GGA-PBEsol gives MgMnTe2 [P3m1] (on the lattice of MgZnTe2) a largest atomic spin magnetic moment of 4.145 μB.

PBE+U gives MgMnSnO₄ [Imma] a largest atomic spin magnetic moment of 4.600 μB.

PBE+U gives GdNi₅Ge [P6₃/mmc] a largest atomic spin magnetic moment of 6.900 μB.

DFT-LDA gives O3-type NaCrO₂ a largest atomic spin magnetic moment of 2.783 μB.

r²SCAN gives V₂ReOsO₈ [P2₁/m] a largest atomic spin magnetic moment of 1.630 μB.

GGA-PBE predicts that Mn₄Te₃Se [R-3m] (+1.5% uniaxial strain along [0001]) has a largest atomic spin magnetic moment of 4.109 μB.

PBE+U gives MnPdPt2O6 [Cmmm] a largest atomic spin magnetic moment of 4.620 μB.

DFT-LDA gives Cr₂Te₃ [R-3] (+3.6% uniaxial strain along [0001], other dimensions held) a largest atomic spin magnetic moment of 2.584 μB, a strain energy E_s of 5.912 meV atom⁻¹ and a stress along the uniaxial loading direction (positive for tension) of 2.424 GPa. As measured, Cr2Te3 (P-31c) has an ordered moment of 2.78 μB (for Cr, the largest of three Cr sites, by neutron scattering, on a single crystal).